Computed values

1. Sr2Ag2MnO2Se2 (space group I4/mmm): DFT (PBEsol) magnetic moment 0.5 μ_B/atom
2. C$_{4}$H$_{16}$Cl$_{6}$N$_{2}$Pt (space group Immm, no. 71), -1.6% uniaxial strain along [100]: B3LYP calculated bandgap 3.9 eV
3. Cd$_{5}$Cu$_{3}$ (space group I4mm, no. 107): PET-MAD-S 1.6 (machine-learned potential) K$_{0}$ 79 GPa
4. CoNi$_{5}$ (space group Amm2, no. 38): r2SCAN meta-GGA average volume per atom 11 Å³ per atom
5. Al6Si5 (space group R-3c), on the lattice of Al6Ge5: MACE-MPA-0 (machine-learned potential) G$_{VRH}$ 22.60 GPa, Young's modulus (Voigt–Reuss–Hill average) 59.73 GPa, elastic constant C$_{11}$ 89.10 GPa, elastic constant C$_{12}$ 36.86 GPa, elastic constant C$_{13}$ 41.04 GPa, elastic constant C$_{33}$ 86.11 GPa
6. CSe$_{2}$ (space group P4$_{2}$/mnm, no. 136), at 4 GPa: SOGGA calculated bandgap 1.2 eV
7. KScS$_{2}$ (space group C2, no. 5): r2SCAN meta-GGA average volume per atom 35 Å³ per atom [measured: KScS2 (R-3m): volume 22.76 Å³/atom (292 K, diffraction)]
8. MgCoIrSn (space group F$\bar{4}$3m, no. 216), +3% biaxial strain in the (110) plane, other dimensions held: DFT (PBEsol) calculated bandgap 0.0 eV
9. Lu$_{4}$FeZn$_{3}$ (space group P4/mmm, no. 123), on the lattice of Sc4FeZn3: r2SCAN meta-GGA DOS near E$_{F}$ (about ±0.2 eV) 0.629 states/eV per atom, G$_{VRH}$ 53.92 GPa, Young's modulus (Voigt–Reuss–Hill average) 141.6 GPa, elastic constant C$_{11}$ 178.3 GPa, elastic constant C$_{12}$ 92.28 GPa, elastic constant C$_{13}$ 108.8 GPa
10. LuCoGa$_{5}$ (space group P4/mmm, no. 123): DFT (PBEsol) average volume per atom 16 Å³ per atom
11. Nb$_{6}$Mo$_{5}$Ni (space group Immm, no. 71): DFT (PBEsol) minimum optical phonon frequency ω$_{min}$ at the Γ point (imaginary modes negative) 128.8 1/cm
12. Cd$_{2}$HgZn$_{2}$Te$_{5}$ (space group R3m, no. 160), R3m order with 30% unlike pairs: DFT (PBEsol) (remark: doubtful: the gap is so narrow that the bands may be inverted) hole eff. mass (directional harmonic avg.) 0.095 m_0